How well do first-principles methods describe NpP (Fm-3m)?

Lattice constant a: calculated: DFT-PBEsol 5.521 Å | expt.: 5.615 Å (300 K); 5.61 Å (NaCl type); 5.615 Å (NaCl type)